First-principles data

We ran LAK on alpha-Mg3Bi2 (P-3m1) (remark: doubtful) and found that its modulus of rigidity (Hill average) is 13.05 GPa, its Young's modulus (Voigt–Reuss–Hill average) is 34.74 GPa, its C11 is 59.07 GPa, its C12 is 28.08 GPa, its C13 is 16.26 GPa and its C33 is 69.50 GPa. In the lab, it shows a shear modulus of 13.4 GPa (resonant ultrasound spectroscopy) and a Young's modulus of 36 GPa (by resonant ultrasound spectroscopy). We ran DFT-PBEsol on HfTeF2 (P4/mmm) and found that its modulus of rigidity (Hill average) is 41.06 GPa, its Young's modulus (Voigt–Reuss–Hill average) is 106.7 GPa, its C11 is 231.0 GPa, its C12 is 11.07 GPa, its C13 is 12.43 GPa and its C33 is 264.8 GPa. We ran AM05 on cubic HfO2 and found that its modulus of rigidity (Hill average) is 117.5 GPa, its Young's modulus (Voigt–Reuss–Hill average) is 306.6 GPa, its C11 is 579.4 GPa, its C12 is 102.7 GPa and its C44 is 70.06 GPa. As measured, HfO2 (P21/c) has a shear modulus of 109.2 GPa (powder, sonic resonance at room temperature). As measured, HfO2 (monoclinic, P21/c) has a Young's modulus of 246 GPa (ceramic, 298 K). When InGa4As5 (R3m) is calculated with GFN1-xTB (tight binding), the modulus of rigidity (Hill average) is 25.71 GPa, the Young's modulus (Voigt–Reuss–Hill average) is 67.22 GPa, the C11 is 95.52 GPa, the C12 is 40.42 GPa, the C13 is 35.86 GPa and the C33 is 107.9 GPa.